{"formula": "ScAlN2", "sg": "C2/m", "xc": "DFT-r2SCAN", "computed E_gap [eV]": 1.91}
{"formula": "proustite (Ag3AsS3)", "case": "under biaxial strain of -3.6% in the (0001) plane, other dimensions fixed", "xc": "DFT-PBE", "computed E_gap [eV]": 0.83, "lab value": "unstrained Ag3AsS3 (R3c): band gap = 2.0 eV (approximate)"}
{"formula": "rock-salt CsI", "xc": "PBEsol+SOC", "computed E_gap [eV]": 3.48, "lab value": "CsI (CsCl type, Pm-3m): band gap = 6.1 eV (mostly low-temperature values)"}
{"formula": "tetragonal TiPbO3", "sg": "No. 99", "xc": "DFT-HSE06", "computed E_gap [eV]": 2.86}
{"formula": "Zr3Si3N8", "sg": "R3", "case": "-1.2% biaxial strain in the (0001) plane", "xc": "DFT-r2SCAN", "computed E_gap [eV]": 2.90}
{"formula": "NbTaO5", "sg": "No. 1", "case": "ordering with P1 symmetry, 33% of pairs unlike", "xc": "HSE06@PBE", "remark": "doubtful: the cell may not be fully relaxed", "computed E_gap [eV]": 3.70}
{"formula": "HfPbO3", "sg": "No. 160", "xc": "GW (G0W0@PBE)", "computed E_gap [eV]": 3.49, "lab value": "HfPbO3 (perovskite, Pbam): band gap = 3.4 eV (optical measurement)"}
{"formula": "SnCdO2", "sg": "No. 129", "xc": "rev-vdW-DF2", "computed E_gap [eV]": 0.00}
{"formula": "ScN", "sg": "No. 225", "case": "-2% [111] uniaxial strain", "xc": "DFT-PBE", "computed E_gap [eV]": 0.00, "lab value": "unstrained ScN (Fm-3m): band gap = 0.9 eV"}
{"formula": "Al3Ga2P5", "sg": "No. 119", "case": "at p = 6 GPa", "xc": "SCAN", "computed E_gap [eV]": 1.72}
{"formula": "Ti2CaBaO6", "sg": "No. 123", "xc": "GW (G0W0@PBE)", "computed E_gap [eV]": 3.21}
{"formula": "Tl2PbGeTe2", "case": "sheet, uniaxial strain of -1.2% parallel to the shortest primitive vector", "xc": "DFT-PBEsol", "computed E_gap [eV]": 0.00}
{"formula": "HfO2", "case": "sheet", "xc": "DFT-HSE06", "computed E_gap [eV]": 6.53}
{"formula": "BiScSeTe2", "case": "sheet, +4.8% uniaxial strain along a shortest lattice vector", "xc": "HSEsol", "computed E_gap [eV]": 1.29}
{"formula": "PbSnMgBr6", "sg": "No. 149", "case": "at p = 8 GPa", "xc": "DFT-PBEsol", "computed E_gap [eV]": 1.41}
{"formula": "CdPbF4", "sg": "No. 166", "xc": "HSE06@PBE", "computed E_gap [eV]": 4.58}